{"compound": "InGaN₂", "space_group": "P3m1, No. 156", "method": "DFT-PBEsol", "mean electron mass [electron masses]": 0.05}
{"compound": "Cd2Zn2S3Se", "space_group": "P3m1", "system": "+1.5% biaxial strain in the (0001) plane, other dimensions held", "method": "DFT-PBEsol", "lowest optical phonon at the zone centre (negative if imaginary) [cm⁻¹]": 22.05}
{"compound": "GeSi₃", "space_group": "Cmcm, No. 63", "system": "uniaxial strain ∥ [001]: +4.5%, transverse dimensions constant", "method": "DFT-r2SCAN", "energy relative to the unstrained cell [meV/atom]": 22.61, "uniaxial stress, positive in tension [GPa]": 7.553}
{"compound": "SiGe", "space_group": "R3̄m, No. 166", "method": "rSCAN", "energy of formation [eV per atom]": 0.02}
{"compound": "Ba₂CeCrS₆", "space_group": "P4/mmm, No. 123", "method": "r2SCAN+rVV10", "remark": "doubtful: it includes the strain energy of another functional's geometry", "energy of formation [eV per atom]": -1.73}
{"compound": "2H-tungsten(IV) selenide", "space_group": "P6₃/mmc, No. 194", "system": "uniaxially strained by -2.4% along [0001]", "expt.": "unstrained WSe2 (P63/mmc): static permittivity 16 (in the basal plane)", "method": "PBE+D3(BJ)", "static permittivity": 13.9}
{"compound": "Au₁₀CdSn", "space_group": "C2, No. 5", "system": "(001) in-plane biaxial strain of -0.75%", "method": "DFT-PBEsol", "lattice constant a [Å]": 9.926, "lattice constant b [Å]": 5.107, "lattice constant c [Å]": 8.709, "density [g/cm³]": 17.20, "mean distance to the nearest neighbour [Å]": 2.877, "shortest distance from Cd to its first shell of neighbours [Å]": 2.881}
{"compound": "rhombohedral barium titanium oxide", "system": "uniaxially strained by +1% along [0001]", "expt.": "unstrained BaTiO3 (R3m): volume 12.83 Å³/atom (diffraction)", "method": "PET-OMat-S (machine-learned potential)", "volume [Å³ per atom]": 13.7}
{"compound": "NaAgHgO2", "space_group": "I4mm", "method": "DFT-PBEsol", "remark": "doubtful", "shortest distance from Hg to its first shell of neighbours [Å]": 1.998, "longest distance from Hg to its first shell of neighbours [Å]": 2.050}
{"compound": "Fe₂CoNiB₄", "space_group": "Pm, No. 6", "system": "shear strain of +5.4% between the [001] and [010] directions", "method": "DFT-PBEsol", "density of states within about 0.4 eV of the Fermi level [states/eV per atom]": 0.572, "spin polarisation near the Fermi level [%]": -33.52, "largest spin moment on one atom [μB]": 0.784, "energy relative to the unstrained cell [meV/atom]": 14.54, "shear stress [GPa]": 11.25}
{"compound": "Ti₂CTe₂", "space_group": "I4/mmm, No. 139", "method": "DFT-r2SCAN", "density of states within about 0.2 eV of the Fermi level [states/eV per atom]": 0.719}
{"compound": "NaTi₂Mn₆O₁₃", "space_group": "R3̄, No. 148", "method": "PBE+U", "volume [Å³ per atom]": 11.7}
{"compound": "Zr₃Mo₂N₅", "space_group": "R3̄m, No. 166", "system": "(0001) in-plane biaxial strain of -0.5%", "method": "DFT-PBEsol", "density of states within about 0.2 eV of the Fermi level [states/eV per atom]": 0.478, "energy relative to the unstrained cell [meV/atom]": 0.777, "mean in-plane stress, positive in tension [GPa]": -2.121}
{"compound": "nickel monosilicide (NiSi)", "space_group": "Pmmn, No. 59", "system": "uniaxially strained by +1.2% along [010]", "expt.": "unstrained NiSi (Pnma): volume 12.10 Å³/atom (diffraction)", "method": "PET-OMat-S (machine-learned potential)", "volume [Å³ per atom]": 11.6}
{"compound": "SrCaHg4Bi4", "space_group": "P2/m", "method": "PW91", "remark": "doubtful", "density of states within about 0.2 eV of the Fermi level [states/eV per atom]": 0.361}
{"compound": "SrPbHf2O6", "space_group": "Pmm2", "system": "+3% biaxial strain in the (001) plane", "method": "DFT-PBE", "volume [Å³ per atom]": 15.0}
{"compound": "NaLiNb₂Se₆", "space_group": "R32, No. 155", "system": "at 3 GPa", "method": "MACE-MPA-0 (machine-learned potential)", "volume [Å³ per atom]": 22.9}
{"compound": "BAl3As4", "space_group": "Amm2", "system": "+1.5% biaxial strain in the (100) plane", "method": "DFT-PBEsol", "volume [Å³ per atom]": 21.0}
{"compound": "Ba2SrHf3O9", "space_group": "Cmmm", "system": "at 5 GPa", "method": "PET-OMat-S (machine-learned potential)", "volume [Å³ per atom]": 14.2}
{"compound": "epsilon-indium(II) selenide", "space_group": "P6̄m2, No. 187", "method": "SevenNet-l3i5+D3(BJ) (machine-learned potential)", "lowest optical phonon at the zone centre (negative if imaginary) [cm⁻¹]": 17.14}
{"compound": "wurtzite aluminium arsenide", "space_group": "P6₃mc, No. 186", "expt.": "AlAs (cubic, F-43m): band gap 2.16 eV (indirect)", "method": "GW (G₀W₀@PBE)", "calculated band gap [eV]": 2.38}
{"compound": "Li₅PS₄Cl₂", "space_group": "Amm2, No. 38", "system": "(001) in-plane biaxial strain of +0.5%", "method": "DFT-PBE", "volume [Å³ per atom]": 19.2}
{"compound": "HgCd₂S₂Se", "space_group": "P3m1, No. 156", "method": "MACE-MPA-0 (machine-learned potential)", "shear modulus (Hill average) [GPa]": 12.85, "Young's modulus (Hill average) [GPa]": 35.24, "elastic constant C11 [GPa]": 68.10, "elastic constant C12 [GPa]": 36.25, "elastic constant C13 [GPa]": 32.35, "elastic constant C33 [GPa]": 73.32}
{"compound": "Cs₂TaNbO₆", "space_group": "P4/mmm, No. 123", "method": "DFT-r2SCAN", "shear modulus (Hill average) [GPa]": 127.1, "Young's modulus (Hill average) [GPa]": 311.3, "elastic constant C11 [GPa]": 366.2, "elastic constant C12 [GPa]": 99.68, "elastic constant C13 [GPa]": 99.51}